Simulation summary

[PBEsol] K2SBr3Cl3 [Fmm2, No. 42]: volume per atom = 27.3 Å³ per atom
[PBEsol] CoPdB2 [P21/c, No. 14], +2% uniaxial strain along [010]: volume per atom = 8.9 Å³ per atom
[rVV10] C4Cl6Ge2O4Ru [P21/c, No. 14]: volume per atom = 21.4 Å³ per atom [experiment: volume 22.58 Å³/atom (diffraction)]
[PET-MAD-S 1.6 (machine-learned potential)] Cu2ZnPbS2Se2 [Fmm2, No. 42]: volume per atom = 22.3 Å³ per atom
[r2SCAN] Mg2Hg2ZnTe5 [I-4m2]: volume per atom = 33.4 Å³ per atom
[r2SCAN] Ag3NbSe2Te2 [Fmm2]: volume per atom = 26.8 Å³ per atom
[PET-MAD-S 1.6 (machine-learned potential)] Ca4As2BrI [R-3m, No. 166]: volume per atom = 29.7 Å³ per atom
[r2SCAN] Ba4YSbS8 [Cmmm, No. 65]: volume per atom = 28.8 Å³ per atom
[r2SCAN+D3(BJ)] P [Pa-3], at 6 GPa: volume per atom = 13.4 Å³ per atom [experiment: P (Cmce) at ambient pressure: volume 19.03 Å³/atom (293 K, diffraction)]
[PBEsol] ScMn6Al2Ge4 [P-6m2, No. 187], spins alternating (10-11) planes: volume per atom = 13.3 Å³ per atom
[r2SCAN] La4Ag2PbGa [R-3m, No. 166]: volume per atom = 28.8 Å³ per atom
[SevenNet-l3i5 (machine-learned potential)] TiZnIn2 [P4/mmm, No. 123]: volume per atom = 19.5 Å³ per atom
[PBEsol] V5S8 [C2/m], +1.5% biaxial strain in the (100) plane: volume per atom = 15.9 Å³ per atom
[PET-OMat-S (machine-learned potential)] Sr2Ru2CP2 [C2/m, No. 12]: volume per atom = 19.2 Å³ per atom
[PBEsol] Zr4Ga2S [C2/m, No. 12]: volume per atom = 18.9 Å³ per atom
[MACE-MPA-0 (machine-learned potential)] CaLa2O4 [Fd-3m, No. 227]: volume per atom = 18.9 Å³ per atom
[PBEsol] BeAg2SnSe4 [I-42m, No. 121], +1% biaxial strain in the (001) plane: volume per atom = 24.0 Å³ per atom
[SOGGA] ruthenium monoboride [P-6m2, No. 187]: volume per atom = 9.8 Å³ per atom
[PBEsol] AuSbO2 [R-3m, No. 166]: volume per atom = 17.0 Å³ per atom
[HSE06] nickel orthosilicate [Fd-3m, No. 227], at 20 GPa: volume per atom = 8.6 Å³ per atom [experiment: Ni2SiO4 (Fd-3m) at ambient pressure: volume 9.30 Å³/atom (293 K, diffraction)]
[PET-OMAD-S (machine-learned potential)] YAsS [Pnma, No. 62]: volume per atom = 20.1 Å³ per atom
[r2SCAN] Cu7Cd [Fm-3m, No. 225]: volume per atom = 12.6 Å³ per atom
[HSE06] Co3CuN [Pm-3m, No. 221]: volume per atom = 10.6 Å³ per atom
[PET-OMat-S (machine-learned potential)] VCo6Ge [P4/mmm, No. 123]: volume per atom = 11.2 Å³ per atom
[PET-OMat-S (machine-learned potential)] A15 Zr3Au [Pm-3n, No. 223]: volume per atom = 21.2 Å³ per atom [experiment: volume 20.64 Å³/atom (diffraction)]
[PBEsol] YMnC2 [Cmcm, No. 63], spins up-down-up-down: volume per atom = 11.6 Å³ per atom
[PET-OMat-S (machine-learned potential)] La2CoAg [P2/m, No. 10]: volume per atom = 24.8 Å³ per atom
[PET-OMat-S (machine-learned potential)] rutile-type chromium dioxide (remark: not the ground state): volume per atom = 10.0 Å³ per atom [experiment: volume 9.50 Å³/atom (diffraction)]
[SevenNet-0 (machine-learned potential)] In6AlSb7 [R3m, No. 160], +1.5% uniaxial strain along [1-100]: volume per atom = 35.7 Å³ per atom
[PBEsol] Ti4Pt7Ge6 [Im-3m, No. 229], at 2.5 GPa: volume per atom = 15.5 Å³ per atom
[r2SCAN] Cd3GeS3Te [Amm2, No. 38]: volume per atom = 26.4 Å³ per atom
[PBEsol] PtPd [Pmmn, No. 59]: volume per atom = 14.7 Å³ per atom